{"compound": "Pd₂TiTe₂", "space_group": "P3̄m1, #164", "method": "PBEsol", "formation energy from the elements [eV/atom]": -0.49}
{"compound": "LiCaP", "space_group": "Pnma", "method": "r2SCAN", "formation energy from the elements [eV/atom]": -1.20}
{"compound": "ZnGaON", "space_group": "Pmc2₁, #26", "method": "r2SCAN", "formation energy from the elements [eV/atom]": -1.08}
{"compound": "Sr₂TiSnO₆", "space_group": "P2₁/c, #14", "method": "r2SCAN", "formation energy from the elements [eV/atom]": -2.96}
{"compound": "LiBF4", "space_group": "Cmcm", "method": "r²SCAN+rVV10", "formation energy from the elements [eV/atom]": -3.21, "lab value": "LiBF4 (P3121): formation enthalpy = -1839 kJ/mol (298 K, reaction calorimetry)"}
{"compound": "Sr₂Nb₂O₇", "space_group": "P2₁, #4", "method": "r2SCAN", "formation energy from the elements [eV/atom]": -3.20}
{"compound": "NiRhIr", "space_group": "Imm2, #44", "method": "PBEsol", "formation energy from the elements [eV/atom]": 0.00}
{"compound": "Cu₆P₂S", "space_group": "P3̄m1, #164", "method": "r2SCAN", "formation energy from the elements [eV/atom]": -0.13}
{"compound": "Sr₄Cu₃Ga", "space_group": "P6̄m2, #187", "method": "PBEsol", "formation energy from the elements [eV/atom]": -0.15}
{"compound": "MgHgIn", "space_group": "I4mm, #107", "method": "r2SCAN", "formation energy from the elements [eV/atom]": -0.10}
{"compound": "Na3VO4", "space_group": "Pmn21", "method": "r²SCAN+rVV10", "formation energy from the elements [eV/atom]": -2.36, "lab value": "Na3VO4 (phase not stated): formation enthalpy = -420 kcal/mol (298 K)"}
{"compound": "Cl", "space_group": "Cmce, #64", "method": "r²SCAN+D3", "formation energy from the elements [eV/atom]": -0.18}
{"compound": "Mg7H12F2", "space_group": "C2/m", "method": "HSE06", "formation energy from the elements [eV/atom]": -0.70}
{"compound": "Rb₂Ge₂Se₅", "space_group": "Cmcm, #63", "method": "r²SCAN+rVV10", "formation energy from the elements [eV/atom]": -0.79}
{"compound": "CaZrB₂O₆", "space_group": "C2/m, #12", "method": "r²SCAN+rVV10", "formation energy from the elements [eV/atom]": -3.19}
{"compound": "NbO₂Br₂", "space_group": "P1̄, #2", "method": "r²SCAN+rVV10", "formation energy from the elements [eV/atom]": -1.88}
{"compound": "NbSi", "space_group": "Cmcm", "method": "PBEsol", "formation energy from the elements [eV/atom]": -0.64}
{"compound": "Au₅Cd", "space_group": "Cmmm, #65", "method": "r2SCAN", "formation energy from the elements [eV/atom]": -0.11}
{"compound": "L12 FePt3", "space_group": "Pm-3m", "method": "r2SCAN", "formation energy from the elements [eV/atom]": -0.30, "lab value": "formation enthalpy = -82.78 kJ/mol, or -0.2145 eV/atom (high-temperature direct synthesis calorimetry)"}
{"compound": "Cs₆InPb₈", "space_group": "R3̄, #148", "method": "r²SCAN+rVV10", "formation energy from the elements [eV/atom]": -0.30}
{"compound": "SiPCl", "space_group": "P3m1", "method": "r²SCAN+D4", "formation energy from the elements [eV/atom]": -0.70}
{"compound": "Hf₄AsSe₃", "space_group": "P6̄m2, #187", "method": "PBEsol", "formation energy from the elements [eV/atom]": -1.18}
{"compound": "LiRh6SiP3", "space_group": "P-6m2", "method": "r2SCAN", "formation energy from the elements [eV/atom]": -0.85}
{"compound": "LiPSe₂", "space_group": "Pm, #6", "method": "r2SCAN", "formation energy from the elements [eV/atom]": -0.57}
{"compound": "PbO", "space_group": "C2/c, #15", "method": "r²SCAN+rVV10", "formation energy from the elements [eV/atom]": -1.25, "lab value": "PbO (phase not stated): formation enthalpy = -217.32 kJ/mol (298.15 K)"}
{"compound": "HgZrTe", "space_group": "P4/nmm, #129", "method": "r²SCAN+rVV10", "formation energy from the elements [eV/atom]": -0.57}
{"compound": "PbGe₂S₃", "space_group": "Cmc2₁, #36", "method": "vdW-DF3-opt2", "formation energy from the elements [eV/atom]": -0.39}
{"compound": "Sr₃As₁₁P₃", "space_group": "P2₁, #4", "method": "r²SCAN+rVV10", "formation energy from the elements [eV/atom]": -0.50}
{"compound": "YPd₂In", "space_group": "Fm3̄m, #225", "method": "PBEsol", "formation energy from the elements [eV/atom]": -0.84}
{"compound": "benitoite (BaTiSi₃O₉)", "method": "r2SCAN", "formation energy from the elements [eV/atom]": -3.20}
{"compound": "AlO(OH)", "space_group": "R3m, #160", "method": "r²SCAN+D4", "formation energy from the elements [eV/atom]": -2.51, "lab value": "AlO(OH) (boehmite, Cmcm): formation enthalpy = -1000 kJ/mol (298 K)"}
{"compound": "Mn₃As₂", "space_group": "Amm2, #38", "method": "r2SCAN", "formation energy from the elements [eV/atom]": -0.27}